Crystal; Space group; System; Functional; Remark; Volume per atom [Å³ per atom]; experiment
Li2 Rh4 Sc1 Ta1; R-3m, rhombohedral; -; DFT (PBE); -; 14.6; -
InAlN2; P4/mmm; -; PET-MAD-S 1.6 (machine-learned potential); -; 10.6; -
Zr2TiVC4; Pmmm; +1% uniaxial strain along [100]; DFT (PBE); -; 11.5; -
N2 Nb1 Ta1; Pm, monoclinic; +2% (001) biaxial strain; PET-OMAD-S (machine-learned potential); -; 11.0; -
Cl1 Sc1 Te3 Zn2; P-6m2, hexagonal; -; optB88-vdW; -; 25.0; -
C1 Ti2; Fd-3m, cubic; +0.5% (001) biaxial strain; GFN1-xTB (tight binding); -; 12.8; -
SiO2; Cmcm; +1% biaxial strain in the (100) plane; PET-OMAD-S (machine-learned potential); -; 18.5; unstrained SiO2 (P3221): volume 12.58 Å³/atom (298 K, diffraction)
Nb1 Se5 Ta1; Cm, monoclinic; -; MACE-MPA-0 (machine-learned potential); -; 34.0; -
fluorite-type SnO2; -; -; SevenNet-l3i5 (machine-learned potential); -; 11.3; SnO2 (P42/mnm): volume 11.97 Å³/atom (diffraction)
Sb6S2Se3Te4; Cm; -; PBE+D3(BJ); -; 27.9; -
Nd1 O1 Sb1 Zn1; P4/nmm, tetragonal; +0.75% (001) biaxial strain; MACE-MPA-0 (machine-learned potential); -; 21.2; -
In3BP2As2; Pmm2; -; r2SCAN meta-GGA; -; 22.9; -
Al1 Li1 S2; P3m1, trigonal; +3% (0001) biaxial strain; DFT (PBEsol); -; 20.2; -
Cs1 La1 S6 Ti2; P-6m2, hexagonal; pressurized to 4.5 GPa; DFT (PBEsol); -; 19.8; -
Ag3 In3 Sb1 Sn1; Pm, monoclinic; -; DFT-LDA; -; 22.6; -
B1 F2 Mg2 Na1 O3; R32, rhombohedral; pressurized to 5 GPa; PET-MAD-S 1.6 (machine-learned potential); -; 11.3; -
Al1 Ga1 In1 N3; Cc, monoclinic; +1.6% axial strain in the [010] direction; DFT (PBE); -; 12.7; -
simple cubic Sb; -; pressurized to 8 GPa; PET-OMat-S (machine-learned potential); -; 26.7; Sb (Pm-3m) at ambient pressure: volume 31.55 Å³/atom (diffraction)
Al2 Ga3 In1 P6; Cm, monoclinic; -; DFT (PBEsol); -; 21.3; -
Hf3 Sc1 Si8 Ti4; Pm, monoclinic; -; DFT (PBEsol); -; 15.7; -
Cd1 Hg1 S2; R3m, rhombohedral; -; MACE-MPA-0+D3(BJ) (machine-learned potential); -; 25.7; -
MoSi2-type AlAu2; -; -; DFT (PBE); -; 16.8; -
VSnS4; P2/m; +1.6% uniaxial strain along [001]; PBE+D3(BJ); -; 19.6; -
Cd4 K1 P3; R-3m, rhombohedral; +1.5% (0001) biaxial strain; DFT (PBEsol); -; 24.1; unstrained Cd4 K1 P3 (R-3m): volume 24.20 Å³/atom (200 K, diffraction)
MoRu; P-6m2; at 7.5 GPa; r2SCAN meta-GGA; -; 14.2; -
GdFeO3-type LaTiO3; -; -; CHGNet 0.3.0 (machine-learned potential); -; 12.6; volume 12.52 Å³/atom (diffraction)
InGaS2; P4/mmm; -; DFT (PBEsol); -; 20.2; -
AuHgSn8; C222; -; PET-MAD-S 1.6 (machine-learned potential); -; 26.4; -
rhombohedral double perovskite Ba2BiTaO6; -; -2% (0001) biaxial strain; DFT (PBE); -; 16.0; -
O2 Ti1; P6222, hexagonal; -; r2SCAN meta-GGA; -; 19.8; O2 Ti1 (P42/mnm): volume 10.41 Å³/atom (diffraction)
Ga1 Ge1 Li1; P63mc, hexagonal; +2% (0001) biaxial strain; CHGNet 0.3.0 (machine-learned potential); -; 18.5; unstrained Ga1 Ge1 Li1 (P63mc): volume 17.07 Å³/atom (diffraction)
Ba1 O6 Sr1 Ti2; Pmm2, orthorhombic; +0.5% (100) biaxial strain; rigid-ion Morse (force field); doubtful; 12.5; -